LDA run on titanium nickel boride TiNi2B [Fm-3m] finished: theoretical band-gap energy = 0.00 eV
PBE run on dolomite CaMgC2O6 [R-3] finished: theoretical band-gap energy = 5.13 eV
HSE06 run on GeSi3 [P3m1], (0001) biaxial strain, ε∥ = +1.6%, ε⊥ = 0 finished: theoretical band-gap energy = 1.17 eV
PW91 run on B3 zinc oxide finished: theoretical band-gap energy = 0.72 eV; vs expt.: band gap 3.27 eV (zinc blende)
WC run on zirconium titanium carbide ZrTi3C4 [Pm-3m] finished: theoretical band-gap energy = 0.00 eV
HSE06@PBE run on smithsonite (zinc carbonate), external pressure of 10 GPa finished: theoretical band-gap energy = 6.04 eV
PBEsol run on 4H-silver [P63/mmc], external pressure of 7.5 GPa finished: theoretical band-gap energy = 0.00 eV; vs expt.: Ag (Fm-3m) at ambient pressure: band gap 0 eV (a metal, no gap)
PBEsol run on indium gallium nitride InGaN2 [R3m], uniaxially strained by -1.5% along [0001] finished: theoretical band-gap energy = 0.26 eV; vs expt.: In0.5Ga0.5N (alloy, wurtzite, P63mc): band gap 1.75 eV (film, 295 K, optical absorption)
PBEsol run on strontiofluorite (strontium fluoride), biaxially strained by -1.5% in the (110) plane finished: theoretical band-gap energy = 6.88 eV
PBE run on alpha-germanium telluride [R3m], biaxially strained by +1% in the (0001) plane finished: theoretical band-gap energy = 0.61 eV; vs expt.: unstrained GeTe (R3m): optical gap 0.5 eV
HSE06 run on rock-salt NaCl [Fm-3m] finished: theoretical band-gap energy = 6.46 eV; vs expt.: band gap 8.9 eV
HSEsol run on ceria (CeO2) [Fm-3m], +1.5% biaxial strain in the (001) plane, other dimensions held finished: theoretical band-gap energy = 3.34 eV; vs expt.: unstrained CeO2 (fluorite, Fm-3m): band gap 3.2 eV (single crystal, UV-visible absorption)